Simulation summary

Al2O3 (Pna21), -2.4% biaxial strain in the (010) plane / PBE / m_e*: 0.38 m0
Ga2AlPAs2 (Imm2) / RPBE / V/N: 23.5 Å^3/atom
Co4GeSi3 (R3) / r2SCAN / V/N: 10.9 Å^3/atom
GaB5As6 (Pmm2) / r2SCAN / V/N: 15.0 Å^3/atom
tetragonal tungsten disilicide (I4/mmm, No. 139), uniaxial strain ∥ [001]: -3.6% / PBE / electronic DOS in a window of about ±0.2 eV centered on the Fermi energy: 0.083 states/eV per atom / elastic strain energy: 31.76 meV/atom / applied uniaxial stress (σ > 0 for tension): -21.05 GPa
FePt (iron platinum) (Pm-3m, No. 221) / WC (remark: not the ground state) / electronic DOS in a window of about ±0.2 eV centered on the Fermi energy: 1.398 states/eV per atom / mean Fermi speed: 3.118 10⁵ m/s / spin polarization near E_F: -79.75 % / highest spin magnetic moment among all atomic sites: 3.025 μ_B [lab value: FePt (chemically ordered): ordered moment 2.8 μB (for Fe, neutron diffraction)]
Ga3Sb2As (I-4m2, No. 119) / LDA / formation enthalpy: -0.18 eV per atom
In2GaAl3P6 (P-4m2, No. 115), biaxial ε_∥ = -2%, (110) plane / HSE06@PBE / calculated E_g: 2.06 eV
KNaO (F-43m, No. 216), at p = 5 GPa / HSE06@PBE / calculated E_g: 3.52 eV
SrMg2Bi2 (P-3m1), on the lattice of CaMg2Bi2 / TPSS (remark: doubtful) / m_e*: 0.28 m0
MgNiCr4O8 (F-43m, No. 216) / PBEsol (remark: doubtful) / electronic DOS in a window of about ±0.4 eV centered on the Fermi energy: 0.599 states/eV per atom / spin polarization near E_F: 16.45 %
ordered MnSe0.5Te0.5 (R3m, No. 160), ferromagnetically ordered / PBE / magnetic moment: 2.41 μB/atom
Ba2FeNbO6 (barium iron niobate) (P4/mmm, No. 123) / r²SCAN+rVV10 (remark: not the ground state) / magnetic moment: 0.48 μB/atom
MoS2 (molybdenum disulfide), 2D sheet, uniaxial ε = -1% along the shortest lattice translation / PBE (remark: without LO-TO splitting) / maximum zone-center phonon frequency (no LO-TO splitting): 460 1/cm
YScAl2N4 (R-3m) / PBEsol / elastic Debye temperature θ_D: 778.6 K
Zr2Si4C5 (R-3m, No. 166) / LDA (remark: doubtful: it includes the strain energy of another functional's geometry) / formation enthalpy: -0.21 eV per atom
Mg5In2 (C2/m, No. 12), biaxial ε_∥ = +3%, (100) plane / PBE / electronic DOS in a window of about ±0.4 eV centered on the Fermi energy: 0.366 states/eV per atom
PbZrBr6, 2D sheet, in-plane strain: -1.5%, biaxial / PBEsol / calculated E_g: 2.68 eV
ordered Mg0.5Cd0.5SnO3 (R3, No. 146) / PBE0@PBE / calculated E_g: 4.05 eV
Ga3As2N, 2D sheet / r2SCAN / electron affinity χ: 4.27 eV
Tl2PbSnI6 (P4/mmm, No. 123), in the unit cell of Cs2PbSnI6 / PBE / average nearest-neighbor distance: 3.375 Å / average of the 12 shortest interatomic distances from the Tl site: 4.502 Å
Zn2GeS3 (P3m1) / HSE06@PBE (remark: doubtful: the step to a band edge, which was taken from another method's bands, may not hold here) / calculated E_g: 1.92 eV
NiAs-type PtSb (P63/mmc, No. 194) / PBEsol / mass density: 12.78 g cm⁻³ / average nearest-neighbor distance: 2.750 Å / a: 4.172 Å / length of lattice vector c: 5.462 Å / average of the 8 shortest interatomic distances from the Pt site: 2.759 Å [lab value: a = 4.13 Å (NiAs type, X-ray diffraction)]
rhombohedral bismuth telluride / LDA / V/N: 33.2 Å^3/atom [lab value: volume 33.87 Å³/atom (diffraction)]